Computed values

AgCrSe2 [P63mc]; hybrid DFT (HSE06); calculated least direct gap: 1.57 eV [observed: AgCrSe2 (R3m): smallest direct gap 0.84 eV (film, 100 nm, optical absorption edge)]